Simulation summary

* orthorhombic InGaPSb in P222₁, #17: DFT (r2SCAN) density 5.153 g/cc, average nearest-neighbour interatomic distance 2.530 Å, unit-cell parameter a 6.017 Å, b 6.038 Å, length of lattice vector c 5.983 Å, mean distance between the gallium site and the 4 closest atoms 2.540 Å
* BiSbTe in P4/nmm: DFT (PBEsol) density 8.549 g/cc, average nearest-neighbour interatomic distance 3.159 Å, unit-cell parameter a 4.348 Å, length of lattice vector c 9.420 Å, mean distance between the bismuth site and the 9 closest atoms 3.305 Å
* rhombohedral Al₂NAs in R3̄m, #166: DFT (r2SCAN) density 3.856 g/cc, average nearest-neighbour interatomic distance 2.107 Å, unit-cell parameter a 3.015 Å, length of lattice vector c 46.90 Å, mean distance between the nitrogen site and the 4 closest atoms 1.904 Å
* Sc6Sn2C in P-3m1: DFT (r2SCAN) density 4.616 g/cc, average nearest-neighbour interatomic distance 2.445 Å, unit-cell parameter a 6.393 Å, length of lattice vector c 5.277 Å, mean distance between the carbon site and the 6 closest atoms 2.230 Å
* orthorhombic lanthanum nickel oxide (LaNiO₃) in Imma, #74: DFT (r2SCAN) density 7.333 g/cc, average nearest-neighbour interatomic distance 2.026 Å, unit-cell parameter a 5.379 Å, b 7.578 Å, length of lattice vector c 5.458 Å, minimum distance from Ni to any other atom 1.917 Å; vs experimental value: LaNiO3 (rhombohedral, R-3c): density 7.219 g/cm³
* SrPbBi2 in P4/mmm: DFT (r2SCAN) density 9.174 g/cc, average nearest-neighbour interatomic distance 3.529 Å, unit-cell parameter a 5.200 Å, length of lattice vector c 4.772 Å, mean distance between the lead site and the 12 closest atoms 3.578 Å
* CuPt2AgAl4 in Cmmm: DFT (r2SCAN) density 9.615 g/cc, average nearest-neighbour interatomic distance 2.623 Å, unit-cell parameter a 6.616 Å, b 11.82 Å, length of lattice vector c 2.958 Å, mean distance between the silver site and the 8 closest atoms 2.769 Å
* orthorhombic potassium palladium cobalt sulfide (K₂Pd₂CoS₄) in Fmmm, #69, opposite spins on successive (100) layers: DFT (PBEsol) density 3.989 g/cc, average nearest-neighbour interatomic distance 2.484 Å
* tetragonal Pd-Sn-Bi compound PdSn₃Bi₃ in I4mm, #107: DFT (r2SCAN) density 9.637 g/cc, average nearest-neighbour interatomic distance 3.163 Å, unit-cell parameter a 3.348 Å, length of lattice vector c 33.49 Å, mean first-shell distance at the Sn site 3.328 Å
* YLuAl2O6 in P-3m1: hybrid DFT (HSE06) density 5.953 g/cc, average nearest-neighbour interatomic distance 1.926 Å, unit-cell parameter a 3.419 Å, length of lattice vector c 11.40 Å, mean distance between the aluminum site and the 5 closest atoms 1.908 Å
* rhombohedral Nb-Ru-Zn compound Nb₃Ru₄Zn in R3̄m, #166: DFT (r2SCAN) density 10.27 g/cc, average nearest-neighbour interatomic distance 2.662 Å, unit-cell parameter a 4.400 Å, length of lattice vector c 21.66 Å, mean first-shell distance at the Nb site 2.837 Å
* hexagonal potassium zinc arsenide (KZnAs) in P6₃/mmc, #194: hybrid DFT (HSE06) density 3.695 g/cc, average nearest-neighbour interatomic distance 2.819 Å, unit-cell parameter a 4.239 Å, length of lattice vector c 10.36 Å, mean distance between the potassium site and the 12 closest atoms 3.563 Å; vs experimental value: a = 4.23, c = 10.234 Å (diffraction)
* VIr2Zn in P4/mmm: DFT (PBEsol) density 15.36 g/cc, average nearest-neighbour interatomic distance 2.609 Å, unit-cell parameter a 2.793 Å, length of lattice vector c 6.942 Å, mean distance between the vanadium site and the 12 closest atoms 2.657 Å
* cubic magnesium lanthanum oxide (MgLa₃O) in Pm3̄m, #221, uniaxial [001] strain of +1%: DFT (r2SCAN) density 5.617 g/cc, average nearest-neighbour interatomic distance 2.773 Å, shortest bond length from Mg to its first coordination sphere 3.613 Å, longest center-to-vertex distance in the Mg coordination polyhedron 3.636 Å, mean lateral strain ε_lat -0.248 %
* hexagonal Fe-Al compound FeAl₅ in P6̄2m, #189, opposite spins on successive (101̄0) layers: DFT (PBEsol) density 3.726 g/cc, average nearest-neighbour interatomic distance 2.637 Å
* TiMnS8 in P422: DFT (r2SCAN) density 3.436 g/cc, average nearest-neighbour interatomic distance 2.208 Å, unit-cell parameter a 5.354 Å, length of lattice vector c 6.058 Å, mean distance between the sulfur site and the 5 closest atoms 2.530 Å
* In4Al3As4Sb3 in R3m: DFT (r2SCAN) density 4.960 g/cc, average nearest-neighbour interatomic distance 2.590 Å, unit-cell parameter a 4.336 Å, length of lattice vector c 74.35 Å, mean distance between the arsenic site and the 4 closest atoms 2.616 Å
* Hf2Nb3WN6 in Amm2: DFT (r2SCAN) density 11.52 g/cc, average nearest-neighbour interatomic distance 2.188 Å, unit-cell parameter a 5.600 Å, b 2.994 Å, length of lattice vector c 15.53 Å, mean distance between the tungsten site and the 6 closest atoms 2.160 Å
* tetragonal Mn-Ni-Pd-Cu compound Mn₂Ni₂PdCu in I4/mmm, #139, I4/mmm site ordering, fraction of unlike pairs = 56%: DFT (r2SCAN) density 8.594 g/cc, average nearest-neighbour interatomic distance 2.536 Å, unit-cell parameter a 4.201 Å, length of lattice vector c 17.40 Å
* tetragonal V-Au compound VAu in P4/mmm, #123: DFT (r2SCAN) density 13.53 g/cc, mean distance between the gold site and the 12 closest atoms 2.783 Å
* orthorhombic indium gallium arsenide (InGaAs₂) in Imma, #74: DFT (r2SCAN) density 6.596 g/cc, average nearest-neighbour interatomic distance 2.719 Å, unit-cell parameter a 7.788 Å, b 11.04 Å, length of lattice vector c 7.829 Å
* tetragonal strontium lithium germanide (SrLi₄Ge₃) in P4/mmm, #123: DFT (r2SCAN) density 3.315 g/cc, average nearest-neighbour interatomic distance 2.657 Å, unit-cell parameter a 4.393 Å, mean distance between the lithium site and the 4 closest atoms 2.703 Å
* Ag4PbGeS6 in Cm, at 8 GPa: DFT (PBEsol) density 6.814 g/cc, average nearest-neighbour interatomic distance 2.344 Å, mean distance between the lead site and the 4 closest atoms 2.851 Å
* monoclinic Ga₈Te₅Se₃ in Pm, #6, Pm site ordering, fraction of unlike pairs = 47%: HSE06+D3 (remark: doubtful: the cell may not be fully relaxed) density 5.234 g/cc, length of lattice vector c 16.81 Å